DFT results

formula; symmetry; theory; result; experiment
tetragonal GaIn3; P4/mmm, No. 123; r2SCAN; "lightness (L*) 96; a* (CIELAB colour) 0.00; b* coordinate in CIELAB colour space 0.00; CIE 1976 a,b chroma 1"; -
orthorhombic CoCa2O4; Immm, No. 71; r2SCAN+U; maximum integrated spin magnetization within an atomic sphere 1.17 μ_B; -
hexagonal La4BaSi3O13; P63, No. 173; r2SCAN shifted to the HSE06 gap; "n(0) 1.82; high-frequency dielectric constant 3.31; optical constant n at 589 nm 1.84; long-wavelength Δn 0.020; Δn(589 nm) 0.022; Abbe no. 55"; -
Cs2Ni3Se4; Fmmm; r2SCAN+rVV10; "principal EFG component Vzz at the Cs site -5.80 ×10²¹ V/m²; electric field gradient asymmetry η at the cesium nucleus 0.43; magnitude of the Cs quadrupole coupling constant 0.481 MHz; highest Cs NQR frequency 0.101 MHz; principal EFG component Vzz at the Se site -2.64 ×10²¹ V/m²; electric field gradient asymmetry η at the selenium nucleus 0.30"; -
monoclinic NpY2Li3Se6; C2/m, No. 12; r2SCAN; effective mass of electrons 0.43 mₑ; -
orthorhombic Zn4LaCa; Immm, No. 71; r2SCAN; "mean Bader charge on calcium atoms 1.39 e; mean Bader charge on lanthanum atoms 1.35 e; mean Bader charge on zinc atoms -0.69 e"; -
triclinic C20H15BrN2OS; P-1, No. 2; r2SCAN+rVV10; "formation energy relative to the convex hull 240 meV/atom; cohesion energy 5.18 eV atom⁻¹; density 1.61 g/cm³"; -
C8N2F4; P212121; r2SCAN+rVV10; mean atomic volume 13 Å³ per atom; volume 13.27 Å³/atom (100 K, diffraction)